First-principles data

- As2 In2 Sc1 Ta1 in F222, No. 22: LDA formation energy -0.25 eV/atom
- S2 Se1 Zn3 in I-4m2, No. 119: PBE+D3(BJ) bulk modulus 72 GPa
- Al3 As2 P1 in I-4m2, No. 119: LDA lowest optical phonon at the zone centre (negative if imaginary) 92.37 cm⁻¹
- layered hexagonal AlN in P63/mmc: MACE-MPA-0+D3(BJ) (machine-learned potential) volume 9.7 Å³/atom [measured: AlN (P63mc): volume = 10.43 Å³/atom (diffraction)]
- ordered MoS0.25Se1.75 in Pm, No. 6: rVV10 computed band gap 0.66 eV
- Ga4AlP2As3 in R3m, -1% biaxial strain in the (0001) plane: LDA volume 20.9 Å³/atom
- rutile TiO2, -1.5% biaxial strain in the (001) plane: GFN1-xTB (tight binding) volume 9.1 Å³/atom [measured: unstrained TiO2 (P42/mnm): volume = 10.40 Å³/atom (diffraction)]
- HfPtSe4 in C2/m, -0.8% biaxial strain in the (100) plane: r2SCAN+D3(BJ) volume 23.4 Å³/atom